Calculated properties

## rhombohedral NaCdAsTe₃ (R3m, rhombohedral)
DFT-r2SCAN results
magnetization M: 0.00 μ_B/atom

## trigonal KZnAlN₂ (potassium zinc aluminum nitride) (P3m1, trigonal)
DFT-r2SCAN results
volume: 13.5 Å³ per atom

## rhombohedral CsK₂Au₃Sb₂ (cesium potassium gold antimonide) (R3̄m, rhombohedral)
DFT-HSE06 results
computed band gap Eg: 1.34 eV

## Te3Cl2 (P21/c)
r2SCAN+D4 results
volume: 31.5 Å³ per atom
expt.: volume = 30.26 Å³/atom (diffraction)

## tetragonal GeAs (germanium arsenide) (I4mm, tetragonal)
r2SCAN+rVV10 results
volume: 20.1 Å³ per atom

## HfTe3 (Pmmn)
r2SCAN, from the optical spectrum results
free-carrier plasma energy: 4.14 eV

## Cs2S2O7 (C2)
DFT-HSE06 results
computed smallest direct band-gap energy Eg,dir: 6.98 eV

## BaAuGa (P-6m2)
DFT-r2SCAN results
volume: 28.3 Å³ per atom

## trigonal Li₂BeSbH (P3m1, trigonal)
DFT-HSE06 results
magnetization M: 0.00 μ_B/atom

## trigonal RbZnAlP₂ (rubidium zinc aluminum phosphide) (P3m1, trigonal), temperature: 300
DFT-PBEsol results
phonon thermal conductivity κph in the best heat-conducting direction at 300 K (Boltzmann transport, PBEsol functional): 6.23 W/m·K
PBEsol-BTE mean phonon thermal conductivity at 300 K neglecting phonon-isotope scattering: 4.88 W/m·K
relative contribution of four-phonon processes to the scattering of heat-carrying modes at 300 K, from the Boltzmann transport equation with the PBEsol functional: 12 %
mean free path at which the normalised cumulative κph reaches 0.5 at 300 K in PBEsol BTE calculations: 17.9 nm

## tetragonal BaPd₂P₂ (barium palladium phosphide) (P4/mmm, tetragonal), wavelength: 633, thickness: 10
PBEsol, from the optical spectrum results
free-carrier plasma energy: 4.26 eV

## rhombohedral Li₂SnTeO₆ (R3, rhombohedral)
DFT-r2SCAN results
computed smallest direct band-gap energy Eg,dir: 2.80 eV
expt.: Li2SnTeO6 (Pnn2): band gap = 4.0 eV

## triclinic KSnTaS₅ (potassium tin tantalum sulfide) (P1, triclinic)
r2SCAN+rVV10 results
remark: without LO-TO splitting
highest optical phonon frequency at Γ: 446 1/cm

## cubic perovskite BaMoO3 (Pm-3m)
DFT-r2SCAN results
largest local moment: 0.82 μ_B
spontaneous magnetization: 0.00 T
modulus of the electron spin polarization P(EF): 0.0 %
ferromagnetic stabilization energy relative to the lowest competing magnetic order: -112 meV per magnetic atom

## trigonal ordered Hf₀.₅Zr₀.₅Cl₃ (P3̄1m, trigonal)
r2SCAN+rVV10 results
volume: 25.9 Å³ per atom

## trigonal CaZnI (calcium zinc iodide) (P3̄m1, trigonal)
r2SCAN+rVV10 results
magnetization M: 0.00 μ_B/atom

## tetragonal Li₁₉Nb₃Rh₂Te₅ (lithium niobium rhodium telluride) (P4mm, tetragonal)
DFT-r2SCAN results
volume: 20.7 Å³ per atom

## monoclinic Bi₂Se₃ (bismuth(III) selenide) (C2/m, monoclinic)
r2SCAN+rVV10 results
formation enthalpy: -0.38 eV per atom
expt.: Bi2Se3 (R-3m): formation enthalpy = -0.2906 eV/atom

## cubic ordered LiMg₀.₅Cd₀.₅ (Fm3̄m, cubic)
DFT-PBEsol results
electrical resistivity at 300 K: 8.2 μΩ-cm

## rhombohedral Ti-Tc compound TiTc₃ (R3̄m, rhombohedral)
DFT-r2SCAN results
volume: 14.5 Å³ per atom

## tetragonal Sc-Tc-Ag compound Sc₃TcAg₂ (P4/mmm, tetragonal)
DFT-r2SCAN results
lowest principal resistivity ρ_min at 300 K (phonon scattering only): 15.32 μΩ-cm
ratio of the largest to the smallest principal resistivity: 1.61
ρph(77 K) from Ziman's formula with r2SCAN: 3.52 μΩ-cm
r2SCAN phonon-limited TCR at 300 K: 0.357 % per K
r2SCAN Drude scattering time τ at 300 K: 9.6 fs
r2SCAN plasma frequency: 5.00 eV

## tetragonal Li₄Cd₃ZnP₄ (lithium cadmium zinc phosphide) (P4̄m2, tetragonal)
DFT-r2SCAN results
formation enthalpy: -0.58 eV per atom

## zinc-blende LiF (F-43m)
r2SCAN+rVV10 results
magnetization M: 0.00 μ_B/atom

## NaBiF4 (P3)
rev-vdW-DF2 results
magnetization M: 0.00 μ_B/atom

## D019 Ti₃Ga
DFT-r2SCAN results
formation enthalpy: -0.35 eV per atom

## sulvanite-type copper tantalum telluride, temperature: 300, bands: hse06, carriers: electrons, doping: 19
AMSET without the carriers' screening of phonons (r2SCAN's bands fitted to HSE06's, with spin-orbit coupling) results
polar optical phonon (POP) fraction of intrinsic electron scattering at 300 K: 74 %
1/τ_POP (electrons, pure crystal, 300 K): 12.9 per ps
thermoelectric power from AMSET for 10¹⁹ electrons/cm³ at 300 K: -463 μV K⁻¹

## cubic Ca₃YSbTe₃ (Pm3̄m, cubic)
DFT-HSE06 results
computed band gap Eg: 0.00 eV

## K2SeO3 (P-3)
DFT-r2SCAN results
high-frequency dielectric constant ε∞: 2.51
lowest optical phonon frequency at Γ: 85 1/cm
max. Gamma-point phonon frequency (incl. LO/TO splitting): 824 1/cm

## monoclinic Cu₂CdGeS₄ (copper cadmium germanium sulfide) (Pc, monoclinic)
r2SCAN+rVV10 results
formation enthalpy: -0.51 eV per atom

## hexagonal ThRhSb (thorium rhodium antimonide) (P6₃mc, hexagonal)
DFT-r2SCAN results
formation enthalpy: -1.02 eV per atom

## tetragonal InBP₂O₈ (I4̄, tetragonal)
DFT-HSE06 results
computed band gap Eg: 5.87 eV

## rhombohedral ZnB₂N₂ (R3̄m, rhombohedral)
r2SCAN+rVV10 results
transparency bandwidth above the lowest plasmon energy: 0.61 eV
photon-energy span of the hyperbolic band: 1.18 eV
chroma: 21
color coordinate L*: 48
redness (a*): -6
CIE 1976 colour parameter b*: -20